PBE predicts that ScLuAl2O6 in I-42m (remark: doubtful: it includes the strain energy of another functional's geometry) has a formation energy per atom of -3.12 eV atom⁻¹. PBE predicts that InGa2AlAs4 in R3m (-3% uniaxial strain along [0001]) has an energy relative to the unstrained structure of 8.060 meV per atom and a uniaxial tensile stress (negative in compression) of -3.368 GPa. GFN1-xTB (tight binding) gives WMoS3Se in P3m1 (remark: doubtful: it relaxed to a cell whose proportions differ from the given one's by over 8%) a calculated VBM–CBM gap of 0.70 eV. r2SCAN predicts that a two-dimensional crystal of GeTe (+1% equibiaxial in-plane strain) has a calculated VBM–CBM gap of 1.09 eV. optB86b-vdW gives RuPt2NiSi2 in R-3m (external pressure of 20 GPa) an average DOS within approximately ±0.2 eV of the Fermi level of 0.791 states/eV per atom. PBE predicts that TlAl2CAs in P4mm (remark: doubtful: it includes the strain energy of another functional's geometry) has a formation energy per atom of 0.11 eV atom⁻¹. LDA gives rocksalt TaC an average DOS within approximately ±0.2 eV of the Fermi level of 0.326 states/eV per atom and an average band velocity magnitude at EF of 9.329 10⁵ m/s. PBEsol gives Ba2NF in P-3m1 (biaxial ε∥ = +4.5%, (0001) plane) an electron effective mass m* of 0.30 m₀. In the lab, BN (P63/mmc) shows a volume of 9.04 Å³/atom (diffraction). LDA gives hexagonal BN a volume per atom of 8.7 Å³/atom. PBEsol gives NaTlTe2 in I-4m2 a formation energy per atom of -0.28 eV atom⁻¹. Experiment gives CoPd (phase not stated) a saturation moment per atom of 1.16 μB. SCAN gives CoPd in Pmm2 (magnetic ordering: ferromagnetic) a net magnetization of 1.13 μB/atom. PBEsol predicts that In2Al4NSb5 in P3m1 (at 1.5 GPa) has an average DOS within approximately ±0.4 eV of the Fermi level of 0.157 states/eV per atom. r2SCAN gives ordered Hf0.5Zr0.5Si2 in F222 an average DOS within approximately ±0.2 eV of the Fermi level of 0.294 states/eV per atom. In the lab, unstrained SiO2 (P3221) shows a highest zone-centre phonon of 1157 cm⁻¹ (1.5 K, infrared reflectivity fit). PBE gives alpha-quartz SiO2 in P3121 (+2% biaxial strain in the (0001) plane) (remark: without LO-TO splitting) a highest-frequency Γ mode without LO–TO splitting of 1142 cm-1. PET-OMAD-S (machine-learned potential) gives Y3Pd4 in R-3 (external pressure of 1 GPa) a volume per atom of 19.7 Å³/atom. PET-OMat-S (machine-learned potential) predicts that Co4B3 in C2/c has a volume per atom of 8.3 Å³/atom.